DFT results

hybrid DFT (HSE06) gives CaBiS3 in C2/m (fixed CaBiSe3 cell) (remark: doubtful: it relaxed to a cell whose proportions differ from the given one's by over 8%) a theoretical smallest direct gap of 2.321 eV.
vdW-DF2 predicts that TiNbO4 in I-4m2 has a volume of 13 Å³ per atom.
SOGGA gives ZnSnSb2 in I-42d a volume of 31 Å³ per atom.
hybrid DFT (HSE06) predicts that HfCoGe2 in P4/nmm (+1.5% biaxial strain in the (110) plane) (remark: without LO-TO splitting) has a highest zone-center phonon of 321 cm⁻¹.
SevenNet-l3i5 (machine-learned potential) predicts that Sc2AsO2 in I4/mmm has a volume of 15 Å³ per atom.
hybrid DFT (HSE06) gives Hg2AlGa3Se4 in Cm (remark: doubtful: the cells may differ in a second way, such as a distortion that only some of them made, so their differences needn't come from the stated change) a theoretical band gap of 1.9 eV.
DFT (LDA) gives Pb4SnTe5 in Immm a volume of 32 Å³ per atom.
DFT-PBEsol gives YTeF in P63mc (fixed YSeF cell) a lowest optical phonon at the zone centre (negative if imaginary) of -30.09 cm⁻¹, a mean electronic relative permittivity of 7.304 and a long-wavelength refractive index (mean over directions) of 2.703.
HISS predicts that ZrSn3SSe7 in P3m1 has a theoretical smallest direct gap of 1.835 eV.
hybrid DFT (HSE06) gives Fe9ZnCd2 in Cmmm a density of states within about 0.4 eV of the Fermi level of 0.415 states/eV per atom, a spin polarisation near the Fermi level of -49.40 % and a largest spin moment on one atom of 3.062 μB.
AM05 predicts that BaZn2Al in R-3m has a theoretical band gap of 0.0 eV.
DFT-PBEsol predicts that BaYPt2 in Amm2 has a bulk modulus of 47 GPa.
OFR2 gives CaYCuAg in F-43m a density of states within about 0.2 eV of the Fermi level of 0.714 states/eV per atom and a mean Fermi velocity of 5.389 10⁵ m/s.
GW (G0W0 from r2SCAN) gives Ga3Al2BAs6 in P3m1 a theoretical smallest direct gap of 0.727 eV.
hybrid DFT (HSE06) gives ScInAuAl in Pmmm (remark: doubtful) a mean Fermi velocity of 8.467 10⁵ m/s.
DFT-PBEsol predicts that Zr3Ir6Fe2Co in C2/m has a magnetic moment of 0.3 μB per atom.
PBEsol+SOC predicts that cubic spinel MgV2O4 ((001) in-plane biaxial strain of +3%, no out-of-plane cell relaxation) (remark: not the ground state) has a magnetic moment of 0.6 μB per atom.
hybrid DFT (HSE06) gives MgZn3O2S2 in Pmm2 a theoretical band gap of 2.4 eV.
DFT (r2SCAN) gives CsAgI2 in P4/nmm an electron effective mass of 0.42 electron masses.
DFT-PBEsol gives CaSnO3 in R-3 (-3% uniaxial strain along [11-20], other dimensions held) (remark: without LO-TO splitting) a highest zone-center phonon of 626 cm⁻¹.
DFT-PBEsol predicts that Cu2ZnGeTe3S in Cm (+3.6% axial strain along [010] at fixed cross-section) (remark: without LO-TO splitting) has a highest zone-center phonon of 290 cm⁻¹.
DFT (LDA) predicts that Ti2MoZr6N3 in C2/m has a density of states within about 0.4 eV of the Fermi level of 0.771 states/eV per atom.
DFT (r2SCAN) gives La2Ag3AuSi4 in C222 (pressurized to 3 GPa) a lowest optical phonon at the zone centre (negative if imaginary) of 75.83 cm⁻¹.
DFT (r2SCAN) predicts that TaMo4 in I4/m (+2.4% biaxial strain in the (001) plane) has a density of states within about 0.2 eV of the Fermi level of 0.474 states/eV per atom, an energy relative to the unstrained cell of 28.36 meV/atom and a mean in-plane stress, positive in tension of 11.31 GPa.
r2SCAN+rVV10 predicts that TlNbOBr4 in C2 (pressurized to 4 GPa) has a lattice constant a of 12.23 Å, a lattice constant b of 3.891 Å, a lattice constant c of 7.393 Å, a density of 6.286 g/cm³, a mean distance to the nearest neighbour of 2.416 Å and a shortest distance from Nb to its first shell of neighbours of 1.784 Å. Experiment gives TlNbOBr4 (C2) a = 13.049, b = 4.027, c = 7.706 Å (crystal structure determination, on the paper's own axes).
sX-LDA predicts that CdHgSeTe in Pm (+1.6% uniaxial strain along [001]) has a theoretical smallest direct gap of 0.306 eV.
EV93 predicts that Mg4SSe2Te in P-4m2 (+1.6% uniaxial deformation along [110]) has a mean electronic relative permittivity of 4.387 and a long-wavelength refractive index (mean over directions) of 2.095.
MACE-MPA-0 (machine-learned potential) predicts that Tl2PdClBr3 in Amm2 has a bulk modulus of 11 GPa.
PET-OMAD-S (machine-learned potential) predicts that CaLuS2 in P4/mmm has a shear modulus (Hill average) of 36.58 GPa, a Young's modulus (Hill average) of 94.22 GPa, an elastic constant C11 of 116.2 GPa, an elastic constant C12 of 89.04 GPa, an elastic constant C13 of 21.61 GPa and an elastic constant C33 of 169.7 GPa.
hybrid DFT (HSE06) gives tantalum tetratelluride in P4/mcc ([110], [001] shear strain component = +3.38%) an energy relative to the unstrained cell of 1.629 meV/atom and a shear stress of 0.525 GPa.
MS2 gives Ca2PdPtGa4Sn2 in Amm2 (remark: doubtful: it includes the strain energy of another functional's geometry) a formation energy of -0.6 eV per atom.
evGW0@r2SCAN predicts that CdZn3Se4 in R3m has a theoretical smallest direct gap of 2.100 eV. Measurements on CdZn3Se4 (alloy, F-43m) find a band gap of 2.46 eV (film, 15 K, photoluminescence).